C16H8Br4I3S12 (P-1): theory against experiment

Volume
- calculated, r²SCAN+rVV10: 17.59 Å³/atom
- measured: 18.14 Å³/atom (293 K, diffraction)